According to SevenNet-l3i5 (machine-learned potential), AgAuTe2 (P3m1, #156) has a volume of 30.4 Å³/atom. According to PET-OMat-S (machine-learned potential), Hf5ZrO3 (P31m) has a lowest optical phonon at the zone centre (negative if imaginary) of 80.21 cm⁻¹. According to DFT-PBEsol, PbZnS2 (Pmn21) has a hole mass (harmonic mean over directions) of 0.786 m_e. According to DFT-HSE06, PbGe9 (I-4m2, #119) has a volume of 24.5 Å³/atom. According to DFT-PBEsol, Cu3VS4 (P-43m, #215) has a volume of 17.3 Å³/atom. Experimentally, Cu3VS4 (P-43m) has a volume of 19.59 Å³/atom (diffraction). At the PBEsol+U+SOC level, PbMn2O6 (P-31m, #162) (remark: not the ground state) shows a largest spin moment on one atom of 3.006 μB and a largest orbital moment on one atom, in size of 0.024 μB. According to PET-OMat-S (machine-learned potential), Ag2Ga2S3Te (C2) has a bulk modulus of 52 GPa. At the PET-OMAD-S (machine-learned potential) level, TaNbMo6 (Amm2) shows a bulk modulus of 236 GPa. At the PBEsol+D3 level, cubic antiperovskite Ca3NBi shows a volume of 22.3 Å³/atom. Experiment gives it a volume of 23.36 Å³/atom (diffraction). According to SevenNet-l3i5+D3(BJ) (machine-learned potential), HfZr2SiC4 (P3m1, #156) (-1.5% biaxial strain in the (11-20) plane) has a volume of 14.6 Å³/atom. According to DFT (LDA), Sn4Se3S3 (P2/m, #10) has a theoretical band gap of 0.00 eV. According to DFT (LDA), Sn3Pb3Si4Ge2 (Cm, #8) has a density of states within about 0.4 eV of the Fermi level of 0.052 states/eV per atom, a shear modulus (Hill average) of 36.63 GPa, a Young's modulus (Hill average) of 90.57 GPa, a highest zone-centre vibration of the computed cell of 381.0 cm⁻¹, a Poisson's ratio (Hill average) of 0.236 and a longitudinal speed of sound in a polycrystal of 4.091 km/s. According to DFT-PBEsol, SrTaNO2 (P4mm) (remark: doubtful) has a mean electronic relative permittivity of 6.084 and a long-wavelength refractive index (mean over directions) of 2.466. According to r²SCAN+D3(BJ), SrOBr (C2/m, #12) has a lowest optical phonon at the zone centre (negative if imaginary) of 59.93 cm⁻¹. At the SevenNet-0 (machine-learned potential) level, ZrMnCoGe (F-43m, #216) shows a volume of 14.2 Å³/atom. At the PET-OMat-S (machine-learned potential) level, CoSnF6 (R-3, #148) shows a lowest optical phonon at the zone centre (negative if imaginary) of 98.37 cm⁻¹.